DFT results

When unstrained CuGaO2 (Pna21) is measured, the band gap is 1.47 eV (powder, diffuse reflectance absorption edge). At the GW (G₀W₀@PBEsol) level, 2H-copper(I) gallium oxide (ε_[0001] = +2%, uniaxial) shows a calculated smallest direct gap of 2.809 eV.
According to r2SCAN meta-GGA, orthorhombic Mg₃SnF₂ [Cmcm] (at p = 1 GPa) has a reflectance at 589 nm of 57.75 %, a refractive index at 589 nm of 5.547, an extinction coefficient at 589 nm of 3.106, a refractive index at 193 nm of 0.599 and an extinction coefficient at 193 nm of 1.712.
According to DFT (PBEsol), Ta2VO6 [P42/mnm] (+1% biaxial strain in the (001) plane) (remark: not the ground state) has a reflectance at 589 nm of 11.45 %, a refractive index at 589 nm of 1.704, an extinction coefficient at 589 nm of 0.621, a refractive index at 193 nm of 1.987 and an extinction coefficient at 193 nm of 1.428.
According to PET-MAD-S 1.6+D3(BJ) (machine-learned potential), trigonal InGa₇Se₅S₃ [P3m1] has a shear modulus (Hill average) of 20.58 GPa, a Young's modulus (Hill average) of 51.67 GPa, an elastic constant C11 of 101.5 GPa, an elastic constant C12 of 29.60 GPa, an elastic constant C13 of 11.62 GPa and an elastic constant C33 of 42.57 GPa.
At the vdW-DF2 level, tetragonal Ba₂Ni₂Pd₂Sb₃ [I4̄m2] (constrained to the Ba₂Pt₂Pd₂Sb₃ lattice) shows a density of states within about 0.2 eV of the Fermi level of 0.746 states/eV per atom.
At the OFR2 level, AgCu [P4/mmm] (-2.25% uniaxial strain along [110]) shows a volume of 14.1 Å³/atom.
According to DFT (PBEsol), trigonal Fe₃Co₄Si₂ [P3̄m1] has a volume of 10.7 Å³/atom.
According to HSE06 hybrid DFT, rhombohedral Pb₂Cd₃Se₃Te₂ [R3m] has a calculated band gap of 1.57 eV.